Computed values

Task: estimate the HSE06 result for tetragonal K4PdH4Te (space group No. 123).
Answer: calculated least direct gap 2.46 eV

Task: estimate the r2SCAN result for tetragonal bismuth phosphate (space group No. 88).
Answer: calculated least direct gap 4.27 eV

Task: estimate the HSE06 result for monoclinic CsVTeO6 (space group No. 5).
Answer: calculated least direct gap 2.75 eV and density 5.32 g/cm³

Task: estimate the HSE06 result for matlockite-type lead fluoroiodide.
Answer: calculated least direct gap 3.19 eV, density 6.70 g/cm³ and energy above competing phases 12 meV/atom

In the lab, MgSiP2 (I-42d) shows a band gap of 2.2 eV.
Task: estimate the HSE06 result for chalcopyrite magnesium silicon phosphide.
Answer: calculated least direct gap 2.00 eV

Q: What does r2SCAN give for monoclinic Li3Cu2TaO6 (space group No. 15)?
A: The calculated least direct gap is 1.10 eV.

Q: What does rev-vdW-DF2 give for orthorhombic In(NO2)Cl2 (space group No. 44)?
A: The calculated least direct gap is 3.21 eV.

Task: estimate the HSE06 result for KIF6 (space group R-3).
Answer: calculated least direct gap 5.14 eV

Task: estimate the HSE06 result for trigonal ordered CsMg0.5Cd0.5Cl3 (space group No. 164).
Answer: calculated least direct gap 5.66 eV

In the lab, V2O5 (Pmmn) shows a smallest direct gap of 2.3 eV (powder, diffuse reflectance).
Task: estimate the HSE06 result for zeta-vanadium(V) oxide.
Answer: calculated least direct gap 3.21 eV

Q: What does HSE06 give for monoclinic Ba2CaUO6 (space group No. 14)?
A: The calculated least direct gap is 4.15 eV.

Task: estimate the r²SCAN+D4 result for orthorhombic Te2SeO7 (space group No. 31).
Answer: calculated least direct gap 3.79 eV